Nb2N (P-3m1)
functional: DFT-r2SCAN
remark: without LO-TO splitting
top optical phonon: 526 cm⁻¹

NiPd (#187), +1.5% biaxial strain in (10$\bar{1}$0), no Poisson relaxation
functional: CHGNet 0.3.0 (machine-learned potential)
energy relative to the unstrained cell: 6.507 meV/atom
mean in-plane stress, positive in tension: 4.949 GPa

AgCuNiIn (F-43m)
functional: WC
density of states within about 0.2 eV of the Fermi level: 0.454 states/eV per atom
mean Fermi velocity: 7.951 10⁵ m/s

O$_6$PbSr$_2$Zr (#87)
functional: DFT-r2SCAN
remark: doubtful: it includes the strain energy of another functional's geometry
energy of formation: -2.79 eV per atom

FeGeSn (#46), FM ordering
functional: PBE+D2
remark: doubtful: it includes the strain energy of another functional's geometry
energy of formation: -0.02 eV per atom

S$_8$Sn$_2$TiZr (#10)
functional: PBE+D3(BJ)
energy of formation: -0.98 eV per atom

Co2AgAl (Fm-3m)
functional: LAK
net moment: 0.65 μB per atom

CuMgNa$_4$ (#97)
functional: PET-OMAD-S (machine-learned potential)
bulk modulus: 15 GPa

HS$_3$Ta (#160), at a pressure of 2 GPa
functional: AM05
volume: 21.3 Å³ per atom

ClFOPb$_2$ (#67), under biaxial strain of +0.8% in the (001) plane
functional: DFT-PBE
energy relative to the unstrained cell: 0.460 meV/atom
mean in-plane stress, positive in tension: 0.525 GPa

AlCuNi (#156), +3.6% biaxial strain in (10$\bar{1}$0), no Poisson relaxation
functional: DFT-PBE
density of states at the Fermi level: 0.528 states/eV per atom
mean Fermi velocity: 5.030 10⁵ m/s
mean in-plane stress, positive in tension: 9.800 GPa

AlCu$_2$InO$_4$ (#10)
functional: DFT-PBE
lattice constant a: 5.475 Å
lattice constant b: 3.103 Å
lattice constant c: 6.043 Å
density: 5.664 g/cm³
mean distance to the nearest neighbour: 1.910 Å
β of the conventional cell: 108.1 °

CuIMgP (#123)
functional: PET-OMat-S (machine-learned potential)
remark: doubtful: the cell is unstable against strain in DFT
shear modulus (Hill average): 14.25 GPa
Young's modulus (Hill average): 39.69 GPa
elastic constant C11: 85.89 GPa
elastic constant C12: 84.05 GPa
elastic constant C13: 29.04 GPa
elastic constant C33: 105.8 GPa

germanium-III, uniaxial strain ε = +1.2% along [110]
functional: CHGNet 0.3.0 (machine-learned potential)
remark: doubtful: it relaxed to a cell whose proportions differ from the given one's by over 8%
volume: 20.9 Å³ per atom
measured: unstrained Ge (P43212): volume = 20.45 Å³/atom (diffraction)

SnS$_2$ (tin(IV) sulfide), atomically thin sheet, both in-plane lattice constants changed by +0.75%
functional: PET-MAD-S 1.6 (machine-learned potential)
energy relative to the unstrained cell: 1.336 meV/atom
mean in-plane stress, positive in tension: 0.722 N/m

HfSi$_4$Ti$_3$ (#6), +1% biaxial strain in (001), no Poisson relaxation
functional: DFT-PBE
density of states within about 0.2 eV of the Fermi level: 0.290 states/eV per atom